Computed values

Task: estimate the r²SCAN+rVV10 result for CuNbTe₂ in P2₁/m.
Answer: cell volume per atom 22.3 Å³/atom

Task: estimate the r²SCAN result for KCu₂Ge in R3̄m.
Answer: ρ 4.40 g/cm^3, decomposition energy ΔEd (compound minus competing phases) 82 meV atom⁻¹, energy of cohesion 3.19 eV per atom and N(EF) 0.47 per eV per atom

Q: What does r²SCAN+D4 give for Cu2NbOCl4 in C2/m?
A: The cell volume per atom is 19.5 Å³/atom.

Q: What does r²SCAN give for Li₂MgSi in F4̄3m?
A: The calculated min. direct gap is 2.39 eV.

Task: estimate the r²SCAN result for YCuSi in P6₃/mmc.
Answer: frequency of the highest optical mode at q = 0 neglecting LO–TO splitting 334 cm^-1, min. optical phonon freq. 97 cm^-1 and RMS phonon frequency 196 cm^-1

Task: estimate the anisotropic Eliashberg theory in PBEsol result for AlB2-type NbB2 in P6/mmm.
Answer: anisotropic Eliashberg Tc 9.2 K
Experimentally, it has a superconducting temperature of 0.62 K (AlB2 type).

Task: estimate the PBE result for Sc₅Si₃ in P6₃/mcm.
Answer: calculated E_gap 0.00 eV
In the lab, Sc5Si3 (P63/mcm) shows a band gap of 0 eV (metallic, no gap).

Q: What does r²SCAN give for CsTeO2F in Cm?
A: The calculated E_gap is 2.66 eV.

Q: What does r²SCAN+rVV10 give for TaMoTe₄ in Pmn2₁?
A: The cell volume per atom is 26.0 Å³/atom.

Task: estimate the r²SCAN result for HfNbMo₄ in P4/mmm.
Answer: formation energy from the elements -0.11 eV per atom

Q: What does r²SCAN give for LiBiO₂ in Ibam?
A: The smallest splitting between the lowest and next conduction bands near the conduction band minimum is 0.00 eV, the smallest energy separation to the next band among states near the valence band maximum is 0.20 eV, the splitting between the spin-up and spin-down conduction band minima is 0.00 eV and the splitting between the spin-up and spin-down valence band maxima is 0.00 eV.

Task: estimate the r²SCAN result for Ba₂MgGa₃ in Cm.
Answer: calculated E_gap 0.00 eV

Task: estimate the r²SCAN+rVV10 result for CuFeSe₂ in I4̄2d.
Answer: calculated E_gap 0.43 eV

Q: What does r²SCAN+D4 give for ZrCl₄ in Fdd2 (remark: without LO-TO splitting)?
A: The maximum zone-center phonon frequency (no LO-TO splitting) is 405 cm^-1.

Q: What does r²SCAN+rVV10 give for Tl₂TeO₃ in P2₁/c?
A: The formation energy from the elements is -1.01 eV per atom.

Q: What does r²SCAN give for Lu₂ZrO₅ in I4̄m2?
A: The magnetic moment per atom is 0.00 μB per atom.

Task: estimate the r²SCAN result for Na4IBr3 in Pm-3m.
Answer: cell volume per atom 28.4 Å³/atom

Task: estimate the r²SCAN result for AuSbI₃Br in P1.
Answer: ρ 5.27 g/cm^3 and energy of cohesion 2.16 eV per atom

Q: What does r²SCAN+rVV10 give for CsPbSn₄ in P6/mmm?
A: The width of the photon-energy range with indefinite permittivity is 2.06 eV, the C*ab is 1, the L* colour parameter is 84, the a* (CIE 1976 L*a*b*) is 1, the CIE 1976 colour parameter b* is 1 and the minimum ħω_p over polarizations is 2.03 eV.

Q: What does r²SCAN+rVV10 give for RbNbSeS₂ in Cc?
A: The ρ is 3.95 g/cm^3 and the energy of cohesion is 4.52 eV per atom.

Task: estimate the r²SCAN result for LiLuMgN₂ in P2/m.
Answer: electronic part of the relative permittivity at the r²SCAN level 5.98

Q: What does r²SCAN, for the best-conducting or the mean polarisation give for IrSn₂ in Fm3̄m?
A: The lowest plasmon energy ħω_p (highest-conductivity or averaged polarization) is 16.45 eV.

Task: estimate the r²SCAN+rVV10 result for Sn3F8 in P21/c.
Answer: frequency of the highest optical mode at q = 0 neglecting LO–TO splitting 581 cm^-1, scattering efficiency S of the strongest band at Raman shifts from 120 to 400 cm⁻¹ 12.1 10⁻⁹ per cm and steradian, combined scattering efficiency of all Raman peaks from 120 to 400 cm⁻¹ (longitudinal optical phonons omitted) 77.9 10⁻⁹ per cm and steradian and area of the most intense Raman band in the 120–400 cm⁻¹ range as a percentage of the full-spectrum area 3 %

Q: What does r²SCAN give for NaTlO₂ in R3̄m?
A: The formation energy from the elements is -1.21 eV per atom.

Q: What does r²SCAN+rVV10 give for UMoO6 in R3?
A: The formation energy from the elements is -2.58 eV per atom.
Experiment gives UMoO6 (P21/c) a formation enthalpy of -1972 kJ/mol, or -2.555 eV per atom (give or take 0.017, at 298 K, by scanning calorimetry of its decomposition).

Task: estimate the phonons alone in PBEsol, at 300 K result for LaAcI₂ in P3̄m1.
Answer: electron λ_mfp(300 K) 13.4 nm

Q: What does HSE06 give for LiMgAlSe3 in Cm?
A: The formation energy from the elements is -1.27 eV per atom.

Q: What does r²SCAN+rVV10 give for KAg₂SbS₄ in I4̄2m?
A: The static εr is 9.8.

Q: What does r²SCAN give for Rh₃PtP₂ in P4̄m2?
A: The formation energy from the elements is -0.76 eV per atom.

Task: estimate the r²SCAN result for SrHfP2 in R-3m.
Answer: ρ 5.99 g/cm^3, decomposition energy ΔEd (compound minus competing phases) -57 meV atom⁻¹, energy of cohesion 5.13 eV per atom and N(EF) 0.09 per eV per atom

Q: What does r²SCAN give for Rb₂Zn(N₃)₄ in Pca2₁?
A: The ρ is 2.70 g/cm^3, the decomposition energy ΔEd (compound minus competing phases) is 173 meV atom⁻¹ and the energy of cohesion is 3.96 eV per atom.

Task: estimate the PBEsol, quasi-harmonic to first order result for Rb₂Sr(TeO₃)₂ in R3̄.
Answer: orientationally averaged linear TEC α at T = 300 K (GGA-PBEsol) 26.6 ppm/K, mode-averaged Grüneisen parameter at 300 K calculated with the PBEsol functional 1.50 and PBEsol thermal pressure coefficient at 300 K 2.59 MPa/K